Calculated properties

According to HSE06 hybrid DFT, MnBiTe3 (#12) has a theoretical band gap of 0.0 eV. At the DFT (PBE) level, PbCdTe2 (#140) (P = 1.5 GPa) shows a theoretical direct band gap of 0.391 eV. At the r²SCAN+rVV10 level, ordered Ga0.5Al0.5N (#160) (R3m ordering, 12% unlike pairs) (remark: doubtful: it includes the strain energy of another functional's geometry) shows an enthalpy of formation of -1.2 eV/atom. At the DFT (PBEsol) level, Mo2WO9 (#164) shows an a of 5.363 Å, a c of 6.566 Å, a ρ of 5.276 g cm⁻³, a mean NN distance of 1.895 Å, a minimum first-shell coordination distance d_min of W of 1.900 Å and a maximum first-shell bond length around tungsten of 1.900 Å. At the SCAN level, α-GeTe (R3m) (+0.5% uniaxial strain along [11-20]) shows a mean atomic volume of 26 A^3/atom. As measured, unstrained GeTe (Fm-3m) has a volume of 27.27 Å³/atom (diffraction). At the DFT (PBE) level, InNa3O2 (#47) shows a mean atomic volume of 18 A^3/atom. At the PET-MAD-S 1.6+D3(BJ) (machine-learned potential) level, YCuTe2 (#156) (+1.2% equibiaxial strain in (10-10)) (remark: without LO-TO splitting) shows an ω_max(Γ) of 190 cm-1. According to DFT (PBEsol), Fe4PtNi5 (P2/m) (-1.5% biaxial strain in the (100) plane) has a N(E) within ~0.2 eV of E_F of 0.797 states/eV per atom, a spin polarisation in the vicinity of the Fermi level of -46.65 %, a highest spin moment of any atom of 2.688 μB, an energy relative to the unstrained structure of 7.870 meV per atom and a mean biaxial stress (tension positive) of -7.273 GPa. According to DFT-LDA, Ga3Al2Sb5 (R3m) (+1.5% uniaxial strain along [1-100]) has a theoretical direct band gap of 0.240 eV. In experiments on Al0.4Ga0.6Sb (alloy, F-43m), the band gap is 1.16 eV (300 K, cast ingot, p-type 8.6e17 to 2.8e18 cm-3, optical). According to HSE06@PBE, SnSi5C6 (#156) (uniaxial ε_[11-20] = +3%, ε_⊥ = 0) has a theoretical band gap of 1.4 eV. At the vdW-DF-C09 level, Mn2CoAgSb2 (R3m) (-3% uniaxial strain along [11-20], other dimensions held) shows a N(E) within ~0.2 eV of E_F of 0.318 states/eV per atom, a spin polarisation in the vicinity of the Fermi level of 81.41 % and a highest spin moment of any atom of 4.014 μB. At the DFT (PBEsol) level, B1 niobium monocarbide shows a Debye temperature derived from elastic moduli of 772.9 K. Measurements on it find a Debye temperature of 790 K (calorimetric, T³ term of the low-temperature heat capacity). At the DFT (PBEsol) level, AgBiO2 (R-3m) shows a mean atomic volume of 18 A^3/atom. At the PBE+U level, Ca4Ni2O7 (#64) shows an enthalpy of formation of -2.4 eV/atom. According to DFT (PBE), Ga3AlN3P (#156) (+0.75% equibiaxial strain in (0001)) has an ε_⊥ (normal to the (0001) plane) of -0.357 %. According to GFN1-xTB (tight binding), ordered Si3.5Ge0.5C3 (#160) (P = 1.5 GPa) has a theoretical band gap of 0.0 eV. At the RPBE level, MnFePt6 (#123) shows a N(E) within ~0.2 eV of E_F of 0.797 states/eV per atom, a spin polarisation in the vicinity of the Fermi level of 4.72 % and a highest spin moment of any atom of 3.912 μB. According to PW91, AlCu (#166) (uniaxially strained by +2.4% along [0001]) has a lowest zone-center optical phonon frequency (negative if imaginary) of 153.2 cm-1. According to DFT (PBEsol), AlB2-type HfB2 (P6/mmm) has an a of 3.126 Å, a c of 3.450 Å, a ρ of 11.38 g cm⁻³, a mean NN distance of 2.035 Å, a minimum first-shell coordination distance d_min of B of 1.805 Å and a maximum first-shell bond length around boron of 1.805 Å. Measurements on HfB2 (P6/mmm) find a = 3.141, c = 3.47 Å (ZrB2 type, hexagonal, X-ray diffraction) and a density of 11.2 g/cm³ (AlB2 type, X-ray density). According to DFT (PBEsol), ZrTaCu2 (#99) (P = 6 GPa) has a mean atomic volume of 15 A^3/atom. At the r2SCAN meta-GGA level, Li2Ag3 (#139) (biaxially strained by +2.4% in the (001) plane, cell otherwise fixed) (remark: doubtful: the k-mesh, or the interpolation on it, may be too coarse) shows a N(E) within ~0.2 eV of E_F of 0.269 states/eV per atom. According to HSE06 hybrid DFT, a two-dimensional (2D) nanosheet of ordered BiSbSe0.5S1.5Te (remark: doubtful) has an electron affinity of 4.7 eV. According to DFT (PBEsol), MnFePd3Ni3 (#99) has a theoretical band gap of 0.0 eV. According to r2SCAN meta-GGA, NbMo (#65) has a mean atomic volume of 17 A^3/atom.